GeSi2 (P-3m1), -1% biaxial strain in the (0001) plane by Tersoff (force field) (remark: without LO-TO splitting) -> highest-frequency Γ mode without LO–TO splitting 524 cm^-1
Mg10ZnPb (P-62m) by DFT (PBEsol) -> lattice parameter along the a axis 5.496 angstrom, unit-cell parameter c 10.12 angstrom, volumetric mass density 3.234 g cm⁻³, average nearest-neighbor distance ⟨dNN⟩ 3.064 angstrom, shortest Zn–neighbor distance in the first coordination shell 3.022 angstrom, maximum first-shell Zn–neighbour separation r_max 3.173 angstrom
intermetallic Mo2Ru5Co (Amm2, orthorhombic) by MACE-MPA-0 (machine-learned potential) -> GH 145.3 GPa, Hill Young's modulus EH 372.6 GPa, VRH Poisson's ratio 0.282, longitudinal sound speed in the polycrystalline material 6.530 km s⁻¹, transverse acoustic velocity vT in polycrystalline form 3.597 km s⁻¹, Debye characteristic temperature from elastic data 495.5 K
niobium tungsten sulfide NbWS4, 2D sheet, +1.6% biaxial strain in its plane by DFT (PBE) -> calculated E_gap 0.00 eV
sodium manganese vanadium oxide Na2Mn3VO8 (R-3m, rhombohedral), at 4 GPa by DFT (PBEsol) -> ΔV/V0 -2.721 %
ordered AlP0.4As0.6 (R3m, rhombohedral) by DFT (PBEsol) -> electron band mass 0.32 m₀
B2 VRu (Pm-3m) by DFT (LDA) -> C44 110.5 GPa
GeSiO4 (Pc) by HSE06@PBE -> calculated E_gap 6.11 eV
Au (Im-3m) by WC -> electronic density of states near the Fermi level (within about 0.2 eV) 0.281 states/eV per atom, average Fermi velocity 14.09 10⁵ m/s
ordered InSe0.5S0.5 (P-3m1, trigonal) by GW (G₀W₀@PBE) -> calculated E_gap 1.22 eV
Pd2AgSn2 (P3m1) by DFT (r2SCAN) -> electronic density of states near the Fermi level (within about 0.2 eV) 0.298 states/eV per atom
NbHfCN (P4/mmm, tetragonal), on the lattice of TiNbCN by DFT (PBE) -> electronic density of states near the Fermi level (within about 0.2 eV) 0.318 states/eV per atom, average Fermi velocity 8.680 10⁵ m/s
Ti4LaCa2NaO12 (P-42m, tetragonal) by DFT (r2SCAN) -> electron band mass 0.72 m₀
Zn2SSe (P3m1) by CHGNet 0.3.0+D3(BJ) (machine-learned potential) -> atomic volume 21.1 Å^3/atom
ScTeCl, sheet, on the lattice of GaTeCl by DFT (r2SCAN) -> average nearest-neighbor distance ⟨dNN⟩ 2.441 angstrom, out-of-plane distance between the outermost atoms 6.455 angstrom
magnesium fluoride (MgF2) (Pa-3, cubic) by DFT (PBEsol) -> lattice parameter along the a axis 4.940 angstrom, volumetric mass density 3.432 g cm⁻³, average nearest-neighbor distance ⟨dNN⟩ 2.018 angstrom, shortest interatomic distance involving Mg 2.018 angstrom [lab value: MgF2 (P42/mnm): density 3.13 g/cm³ (293 K)]
tantalum tungsten carbide TaW3C2 (P63/mmc, hexagonal), at 8 GPa by DFT (PBEsol) -> ΔV/V0 -2.465 %
cubic lanthanum dihydride by DFT (PBEsol) -> lowest ω_opt(Γ) (< 0 if imaginary) 840.3 cm^-1
ScGe2SbTe5 (P3m1, trigonal) by DFT (PBE) -> hole effective mass mh* harmonically averaged over directions 0.125 m₀
NbZrCN (P4/mmm, tetragonal), -1.5% uniaxial strain along [001] by DFT (PBEsol) -> lowest ω_opt(Γ) (< 0 if imaginary) 205.6 cm^-1
ordered W0.5Mo0.5 (Cmmm, orthorhombic) by PET-MAD-S 1.6 (machine-learned potential) (remark: without LO-TO splitting) -> highest-frequency Γ mode without LO–TO splitting 217 cm^-1
wurtzite aluminum antimonide (P63mc, hexagonal) by DFT (PBEsol) -> atomic volume 29.3 Å^3/atom [lab value: AlSb (F-43m): volume 28.86 Å³/atom (diffraction)]
cubic perovskite sodium tantalum oxide, +3% biaxial strain in the (001) plane, other dimensions held by DFT (r2SCAN) -> energy relative to the unstrained structure 34.31 meV/atom, avg. in-plane stress (+ = tension) 14.06 GPa
trigonal Te (P3121) by PBE+D3(BJ) -> lattice parameter along the a axis 4.312 angstrom, unit-cell parameter c 5.973 angstrom, volumetric mass density 6.609 g cm⁻³, average nearest-neighbor distance ⟨dNN⟩ 2.915 angstrom, shortest Te–neighbor distance in the first coordination shell 2.915 angstrom, maximum first-shell Te–neighbour separation r_max 2.915 angstrom [lab value: a = 4.457, c = 5.927 Å (hexagonal), density 6.25 g/cm³ (metallic, 293 K)]